Calculated properties

Task: estimate the HSE06 result for MgZn4Se5 in P3m1.
Answer: calculated electronic band gap 2.51 eV

Task: estimate the PBEsol result for CuIn3Sb2Te2 in P-4m2.
Answer: modulus of elasticity in shear 20 GPa and modulus of elasticity 53 GPa

Task: estimate the r²SCAN result for Mg7Ga in Pmmn.
Answer: compression modulus 43 GPa

Task: estimate the QSGW with the vertex result for Hg2BeTe3 in Cmc21.
Answer: vertex-corrected QSGW band gap 1.46 eV and minimum direct band gap from QSGW with vertex corrections 1.46 eV

Q: What does HSE06 give for strontium plumbate in Pnma?
A: The calculated direct gap E_g^dir is 2.43 eV.
Experimentally, SrPbO3 (Pnma) has a band gap of 1.76 eV (optical).

Task: estimate the HSE06, as a correction to r2SCAN result for the (010) mullite-type Bi2Al4O9 surface (remark: about 0.3 eV less on a face of like energy).
Answer: electron affinity χ calculated with HSE06 2.19 eV and HSE06 E_vac − E_VBM at the most stable surface 6.38 eV

Task: estimate the r2SCAN+rVV10 result for NdCuOTe in P4/nmm (remark: no self-trapped carrier was found).
Answer: self-trapping energy of the hole polaron 0.00 eV

Q: What does r²SCAN give for Sc2Fe3Si in P63/mmc?
A: The particle elongation (Gibbs–Wulff construction) is 1, the particle flatness (Wulff model) is 1.03, the relative area of the most exposed facet family in the Wulff construction is 27 %, the mean surface energy of the equilibrium morphology is 2.04 J m⁻², the formation energy ΔE_f for a 5 nm crystallite is -0.208 eV atom⁻¹ and the sphericity of the equilibrium crystal shape is 0.98.

Task: estimate the r²SCAN result for Ba3O2Br in P-3m1.
Answer: crystallographic density D_x 5.74 g/cm3, energy above the lowest-energy combination of other phases 88 meV per atom, E_coh per atom 4.62 eV atom⁻¹ and Fermi-level density of states 0.29 per eV per atom

Q: What does r²SCAN give for Y27SiB53 in P-6m2?
A: The atomic volume is 12.3 Å³ per atom.

Q: What does r²SCAN give for monoclinic gallium(III) oxide?
A: The crystallographic density D_x is 5.90 g/cm3, the energy above the lowest-energy combination of other phases is -333 meV per atom and the E_coh per atom is 4.88 eV atom⁻¹.
In experiments on it, the density is 5.88 g/cm³ (beta) and the cohesive energy is 4.94 eV per atom (heats of formation).

Task: estimate the the study of adsorption in BEEF-vdW (on RPBE's structures) result for the (110) Pt3Ge2 surface in Cmcm.
Answer: BEEF-vdW ensemble uncertainty in the O adsorption energy 0.32 eV, σ(E_ads) of CO from the BEEF-vdW ensemble 0.11 eV and BEEF-vdW ensemble uncertainty in the adsorption energy difference between O and CO 0.36 eV